r2SCAN predicts that a bromine-on-selenium substitution (BrSe) (next to 1 Ta and 2 W) in a sheet of TaWS2Se2 (substitution level 1/12) has a substitution energy E_sub of -0.11 eV.

PBEsol gives the (11-20) surface of TlCdAsBr6 (P312) (13.9 Å film) an electron affinity χ of 3.90 eV.

r²SCANh gives a lead-on-tin substitution (PbSn) in ordered Sn0.25Ge0.375Si0.375 (Amm2) (substitution level 1/8) a computed maximum bandgap in the neighbourhood of the Fermi energy of 0.383 eV and a computed HOMO-LUMO gap of 0.383 eV.

HSE06 gives MoNiAu2 (P4mm) a density of states within about 0.4 eV of the Fermi energy of 0.537 states/eV per atom.

HSE06 gives a neutral tellurium-site vacancy (v_Te) in ZnTe2V2O10 (P-1) (30 atoms per supercell, pure elements as reference) (remark: doubtful: it includes the strain energy of another functional's geometry) an E_form of 5.96 eV.

PBEsol gives Br substituting for O (next to 2 Ga and 1 Ta) in wolframite-type GaTaO4 (P2/c) (1 in 16) a substitution energy E_sub of 5.94 eV.

LDA predicts that a (10-10) thin film of Sr2Cu3Al6 (~13 Å thick, indexed on the ordered crystal's axes) has a computed energy gap of 0.00 eV.

PBEsol predicts that Au3Ge2 (P-1) has a lowest Γ-point phonon frequency excluding acoustic modes (imaginary reported as negative) of 19.86 cm⁻¹.

PET-OMat-S (machine-learned potential) predicts that the (001) surface of AgAl (Fd-3m) (4.0 Å film) has a surface formation energy of 0.91 J m-2.

r²SCAN-L gives a neutral Sc vacancy (site 2 of 4) in Sc4InAl2N7 (Cm) (42-atom cell, from the pure elements) (remark: doubtful: it includes the strain energy of another functional's geometry) an E_form of 8.70 eV.

PBEsol gives a neutral tantalum antisite on the molybdenum site (TaMo) (next to 2 Mo and 6 W) in TaW8Mo3 (C2/m) (calculated in a cell of 36 atoms) a density of states within about 0.4 eV of the Fermi energy of 0.466 states/eV per atom.

HSE06 predicts that wadsleyite (Mg2SiO4) (Imma) has a computed maximum bandgap in the neighbourhood of the Fermi energy of 6.658 eV and a computed HOMO-LUMO gap of 6.658 eV. When Mg2SiO4 (Pnma) is measured, the optical gap is 8.4 eV (optical absorption and reflectivity).

r2SCAN gives a cobalt-on-nickel substitution (CoNi) in LaSc2Ni (P4/mmm) (substitution level 1/8) a substitution energy E_sub of 0.45 eV.

PET-MAD-S 1.6 (machine-learned potential) predicts that the neutral boron interstitial (B_i) in TiTaCN (R3m) (28 atoms per supercell, pure elements as reference) has an E_form of 3.32 eV.

PBEsol gives the (110) surface of Mg3Zn2In (P4/mmm) (6.9 Å film) (remark: doubtful) a density of states within about 0.2 eV of the Fermi energy of 0.353 states/eV per atom.

vdW-DF predicts that a barium-on-rubidium substitution (BaRb) in RbAuTe (P63/mmc) (substitution level 1/8) (remark: doubtful) has a substitution energy E_sub of -0.98 eV.

r2SCAN predicts that ordered PbIn0.5Ga1.5O4 (R-3m) has an enthalpy of formation of -1.70 eV per atom.

r2SCAN predicts that a palladium-on-cobalt substitution (PdCo) in LaCoIn5 (P4/mmm) (substitution level 1/4) has a lattice parameter a of 4.665 Å, a cell length c of 7.644 Å, an average bond length at the dopant site (8 nearest neighbors) of 2.808 Å and a volumetric strain based on volume per atom of 1.441 %.

HSE06 gives the (010) surface of Bi2AsS2 (C2/m) (4.0 Å film) a surface formation energy of 0.32 J m-2.

mBEEF gives Ni7Au2 (P-31m) (remark: doubtful: the cells may be in different spin or electronic states, so their differences needn't come from the stated change) a density of states within about 0.4 eV of the Fermi energy of 0.959 states/eV per atom, a spin polarisation of the electronic states near the Fermi level of -65.52 % and a maximum local spin moment of 0.813 μ_B.

optPBE-vdW predicts that a (001)-oriented surface of Hf2ZrCN2 (Immm) (9.7 Å thick layer) (remark: doubtful: it includes the strain energy of another functional's geometry) has a surface formation energy of 2.86 J m-2.

HSE06 gives Ni substituting for Si (4-fold site) in Sr2MgAu4Si3 (P-4m2) (1 in 12) a density of states within about 0.4 eV of the Fermi energy of 0.356 states/eV per atom.

PBEsol predicts that a cadmium-on-aluminum substitution (CdAl) (site 2 of 2) in ordered Ga0.4Al0.6N (Imm2) (substitution level 1/15) has a computed maximum bandgap in the neighbourhood of the Fermi energy of 2.432 eV and a computed HOMO-LUMO gap of 0.000 eV. In experiments on Ga0.4Al0.6N (alloy, wurtzite, P63mc), the band gap is 4.72 eV (film, 295 K, optical transmission).

HSE06 predicts that a (110)-oriented surface of Ag2Cu3F8 (C2/m) (15.3 Å thick layer) (remark: doubtful: the cells may differ in a second way, such as a distortion that only some of them made, so their differences needn't come from the stated change) has a valence band maximum below the vacuum level of 7.86 eV.